{"compound": "SnHgNa2Se4", "space_group": "I-4, tetragonal", "method": "HSE06", "computed least direct gap [eV]": 1.98, "density [g/cm³]": 4.53, "energy above competing phases [meV/atom]": -4}
{"compound": "RbClO4Ne", "space_group": "P63mc, hexagonal", "method": "HSE06", "computed least direct gap [eV]": 7.62}
{"compound": "fergusonite NbYO4", "method": "HSE06", "computed least direct gap [eV]": 5.44, "density [g/cm³]": 5.56, "lab value": "band gap 4.1 eV, density 5.52 g/cm³"}
{"compound": "Mn2TeO6", "space_group": "P312", "method": "r²SCAN+rVV10", "computed least direct gap [eV]": 1.27}
{"compound": "Hg3Rb2Te4", "space_group": "Ibam, orthorhombic", "method": "HSE06", "computed least direct gap [eV]": 1.97}
{"compound": "InAcO3", "space_group": "Pnma", "method": "HSE06", "computed least direct gap [eV]": 3.92}
{"compound": "Cu2La2O5", "space_group": "P42/m, tetragonal", "method": "r2SCAN", "computed least direct gap [eV]": 1.02}
{"compound": "CdTlCl3", "space_group": "Pnma, orthorhombic", "method": "PBE", "computed least direct gap [eV]": 3.36}
{"compound": "ordered Cs0.5Na0.5AgTe", "space_group": "P-6m2, hexagonal", "method": "HSE06", "computed least direct gap [eV]": 1.07}
{"compound": "BiMgNa", "space_group": "F-43m, cubic", "method": "HSE06", "computed least direct gap [eV]": 0.55}
{"compound": "HfScCuS4", "space_group": "P3m1, trigonal", "method": "HSE06", "computed least direct gap [eV]": 0.98}
{"compound": "Mg2SiC2", "space_group": "Ibam, orthorhombic", "method": "HSEsol", "computed least direct gap [eV]": 2.52, "density [g/cm³]": 2.89, "energy above competing phases [meV/atom]": 262}
{"compound": "IrSiAs", "space_group": "Pmn21, orthorhombic", "method": "HSE06", "computed least direct gap [eV]": 0.86}
{"compound": "NaOH", "space_group": "R-3, rhombohedral", "method": "PBE", "computed least direct gap [eV]": 2.78}
{"compound": "PtBr2", "space_group": "Immm, orthorhombic", "method": "r²SCAN+rVV10", "computed least direct gap [eV]": 1.13}
{"compound": "PdCaF6", "space_group": "R-3, rhombohedral", "method": "HSE06", "computed least direct gap [eV]": 4.51}
{"compound": "EuBO3", "space_group": "Pnma", "method": "r2SCAN", "computed least direct gap [eV]": 0.25}
{"compound": "Hg2GeSiO6", "space_group": "Pmn21", "method": "HSE06", "computed least direct gap [eV]": 4.05}
{"compound": "InAlP2", "space_group": "Pna21", "method": "HSE06", "computed least direct gap [eV]": 2.53, "lab value": "In0.5Al0.5P (zincblende random alloy, F-43m): smallest direct gap 2.6 eV (film, low-temperature optical absorption)"}
{"compound": "TlGaTe2", "space_group": "I4/mcm", "method": "HSE06", "computed least direct gap [eV]": 0.90}
{"compound": "MgGa2Se4", "space_group": "I-4", "method": "HSE06", "computed least direct gap [eV]": 2.78, "lab value": "band gap 2.96 eV (defect chalcopyrite-like, tetragonal, powder, 300 K, UV-Vis-NIR diffuse reflectance)"}
{"compound": "Sn2InKS6", "space_group": "C2/m, monoclinic", "method": "HSE06", "computed least direct gap [eV]": 2.72}
{"compound": "Al2SrH8", "space_group": "C2/m, monoclinic", "method": "HSE06", "computed least direct gap [eV]": 5.15, "density [g/cm³]": 1.89, "energy above competing phases [meV/atom]": 36}
{"compound": "KCdCO3F", "space_group": "P-6c2, hexagonal", "method": "HSE06", "computed least direct gap [eV]": 4.95, "density [g/cm³]": 3.68, "energy above competing phases [meV/atom]": -27, "lab value": "KCdCO3F (P-6m2): optical gap 5.46 eV (powder, UV-vis diffuse reflectance)"}
{"compound": "Ba3BiO3Br3", "space_group": "R3m", "method": "HSEsol", "computed least direct gap [eV]": 5.28, "density [g/cm³]": 5.44}
{"compound": "NaB2H7", "space_group": "C2, monoclinic", "method": "HSE06", "computed least direct gap [eV]": 7.19}
{"compound": "Hf3As4P2S6", "space_group": "C2/m", "method": "HSE06", "computed least direct gap [eV]": 1.10}
{"compound": "Al2NiO4", "space_group": "Imma, orthorhombic", "method": "r²SCAN+U", "computed least direct gap [eV]": 2.99}
{"compound": "MoO3", "space_group": "Cmcm, orthorhombic", "method": "r²SCAN+rVV10", "computed least direct gap [eV]": 3.47, "lab value": "MoO3 (orthorhombic alpha-MoO3, Pnma): smallest direct gap 3.2 eV (nanostructure, diffuse reflectance spectroscopy)"}
{"compound": "BiLuCl6", "space_group": "Amm2, orthorhombic", "method": "HSE06", "computed least direct gap [eV]": 4.34}
{"compound": "CrMn3AgSe5", "space_group": "R3m, rhombohedral", "method": "r2SCAN", "computed least direct gap [eV]": 0.25}
{"compound": "Cu2TlI3", "space_group": "Cmcm, orthorhombic", "method": "HSE06", "computed least direct gap [eV]": 2.88}